Calculated properties

| formula | symmetry | case | functional | remark | result | experimental value |
|---|---|---|---|---|---|---|
| SrB4O7 | Pmn21 | point defect v(O)⁰ | DFT (r2SCAN) | - | change of the net moment by a vacancy 0.00 μB | - |
| (011) Y3Cu11 surface | Immm | - | DFT (r2SCAN) | on (011), C next to Y, H to Cu and Y | barrier to splitting adsorbed CH4 in r2SCAN 1.19 eV; barrier to splitting gaseous CH4 in r2SCAN 1.027 eV; transition-state energy for splitting CH4 in r2SCAN 1.03 eV | - |
| Mg5CdS6 | P31m | - | r²SCAN+rVV10 | - | density 2.58 g/cm³; energy above competing phases 42 meV/atom; cohesive energy 3.91 eV/atom | - |
| (001) ScTiSb surface | P4/nmm | - | the study of adsorption in BEEF-vdW (on RPBE's structures) | - | spread of the adsorption energy of O over BEEF-vdW's ensemble 0.47 eV | - |
| LT-ZrMo2O8 | - | - | G0W0@r²SCAN | - | calculated excess of the least direct gap over the band gap by G0W0, before the exciton 0.14 eV | - |
| Ti35W | P-6m2 | - | DFT (r2SCAN) | - | net moment 0.00 μB/atom | - |
| Sc2Sb | P4/nmm | - | DFT (r2SCAN) | - | density 5.04 g/cm³; energy above competing phases -31 meV/atom; cohesive energy 4.43 eV/atom; states at Fermi level 0.62 per eV per atom | - |
| SrHCl | P4/nmm | - | PBEsol, at the ground state's structure | - | estimated depth of Ce³⁺'s 5d level below the conduction band 0.61 eV | - |
| (0001) Ta2NbS6 surface | P-31m | - | r²SCAN+rVV10 | - | work function 5.30 eV | - |
| SrScPt | P4/nmm | - | r²SCAN+rVV10 | - | shear modulus 13 GPa; Young's modulus 36 GPa | - |
| ReB26N27 | Cm | - | r²SCAN+rVV10 | - | bulk modulus 141 GPa | - |
| (0001) CuSb3 surface | R-3m | - | DFT (r2SCAN) | - | adsorption energy of H by r2SCAN 0.37 eV; adsorption energy of OOH by r2SCAN 3.831 eV; adsorption energy of H less that of OOH by r2SCAN -3.46 eV | - |
| HfSe3 | P21/m | - | r²SCAN+rVV10 | - | net moment 0.00 μB/atom | - |
| Ca24RhRu5O36 | P-3 | - | DFT (r2SCAN) | - | shear modulus 60 GPa; Young's modulus 155 GPa | - |
| MoPt3Si4 | Pnma | (013) surface | DFT (r2SCAN) | - | surface energy 1.76 J/m2 | - |
| BaZn2Si2O7 | Cmcm | - | DFT (r2SCAN) | - | static permittivity 8.9 | - |
| defect chalcopyrite CdGa2Se4 | - | - | an optimally tuned hybrid with spin-orbit coupling | - | calculated band gap 2.70 eV | band gap 2.43 eV |
| (332) Ta4NiAl surface | P4/nbm | NM calculation | DFT (r2SCAN) | - | surface energy 2.70 J/m2 | - |
| Na3InS3 | C2/c | - | r²SCAN+rVV10 | - | calculated band gap 2.79 eV | - |
| (111) ZnGa3 surface | Pm-3m | - | DFT (r2SCAN) | on (111), next to Ga and Zn | energy of NH3's fragments side by side in r2SCAN -0.24 eV | - |
| La2AlTe | Cmcm | - | DFT (r2SCAN) | - | volume 32.5 Å³/atom | - |
| LiCu3TiTe4 | P-43m | - | DFT (r2SCAN) | - | bulk modulus 41 GPa | - |
| Zr5Ti7O24 | Pc | point defect Nb(Ti) | the study of a defect in HSE06 (with r²SCAN's lattice and size correction) | - | defect's donor level by HSE06, below the conduction-band bottom 0.89 eV; defect's deepest level by HSE06, from the nearer band edge 0.89 eV | - |
| (110) Sc12Co6In surface | Im-3 | - | DFT (r2SCAN) | - | surface energy 1.52 J/m2 | - |
| In4SbP3 | Amm2 | - | r²SCAN+rVV10 | - | volume 27.6 Å³/atom | - |
| (11-21) CsK3 surface | P63/mmc | - | r²SCAN+rVV10 | - | surface energy 0.12 J/m2 | - |
| ScIn3S6 | R3 | point defect v(Sc)⁰ | r²SCAN+rVV10 | - | change of the net moment by a vacancy 1 μB | - |
| SnICl | Pnma | - | r²SCAN+rVV10 | - | volume 31.7 Å³/atom | - |
| Rh2Be2Zn | P4/mbm | - | DFT (r2SCAN) | - | bulk modulus 195 GPa | - |
| Hf2Nb2Rh | I4/mmm | - | DFT (r2SCAN) | - | volume 18.3 Å³/atom | - |
| AgCdInSe3 | Cm | - | HSE06 with spin-orbit coupling where it matters, at 300 K | - | density-of-states mass of the holes in HSE06 1.19 mₑ | - |
| AgMg3Al4(HPO4)4(PO4)4·8H2O | P1 | - | hybrid DFT (HSE06) | - | calculated band gap 2.61 eV | - |